DFT results

NpAgCs2I6 [P-3m1] by HSE06 → theoretical minimum direct band gap 3.24 eV
TiBa4P4 [P42/nmc] by HSE06 → theoretical minimum direct band gap 1.37 eV, theoretical band gap in the presence of spin-orbit coupling 1.26 eV
PaFeH5 [Immm] by HSE06 → theoretical minimum direct band gap 0.50 eV
SnAgNaSe3 [P21/m] by r²SCAN+rVV10 → theoretical minimum direct band gap 0.18 eV, theoretical band gap in the presence of spin-orbit coupling 0.17 eV
NH4SnBr3 [P21] by r²SCAN+rVV10 → theoretical minimum direct band gap 2.55 eV, theoretical band gap in the presence of spin-orbit coupling 2.28 eV
FeAg2RbF8 [P-1] by r²SCAN+U → theoretical minimum direct band gap 1.19 eV
VLi2F6 [P42/mnm] by HSE06 → theoretical minimum direct band gap 3.48 eV
SnO2 [Pbcn] by GW (G₀W₀@r²SCAN) → theoretical minimum direct band gap 3.47 eV, QP renormalization factor Z_VBM 0.77, QP weight at the CBM 0.84, theoretical band gap in the presence of spin-orbit coupling 3.48 eV, theoretical lowest direct bandgap including spin-orbit interaction 3.48 eV [measured: SnO2 (P42/mnm): band gap = 3.5 eV (n-type electrode); SnO2 (phase not stated): band gap = 3.6 eV (macroscopic bulk)]
Ca2O2Cl3 [C2/m] by r2SCAN → theoretical minimum direct band gap 1.94 eV
CaSr2TeO6 [R-3] by HSE06 → theoretical minimum direct band gap 5.58 eV, theoretical band gap in the presence of spin-orbit coupling 5.39 eV, theoretical lowest direct bandgap including spin-orbit interaction 5.58 eV [measured: CaSr2TeO6 (monoclinic double perovskite, P21/c): band gap = 3.75 eV (ceramic, UV-vis diffuse reflectance)]
MgYKBr6 [P-31c] by r²SCAN+rVV10 → theoretical minimum direct band gap 4.80 eV
BaLi2SiS4 [I-42m] by r2SCAN → theoretical minimum direct band gap 3.12 eV
NiHg2Tl2Cl8 [P-1] by HSE06 → theoretical minimum direct band gap 3.22 eV, theoretical band gap in the presence of spin-orbit coupling 3.22 eV
Sn2AgLiCl6 [R3] by HSE06 → theoretical minimum direct band gap 4.46 eV, theoretical band gap in the presence of spin-orbit coupling 4.28 eV, theoretical lowest direct bandgap including spin-orbit interaction 4.40 eV
UAgKSe3 [Cmcm] by HSE06 → theoretical minimum direct band gap 2.04 eV
Cs2PtI6O18 [R-3] by HSE06 → theoretical minimum direct band gap 4.04 eV, theoretical band gap in the presence of spin-orbit coupling 3.86 eV, theoretical lowest direct bandgap including spin-orbit interaction 3.96 eV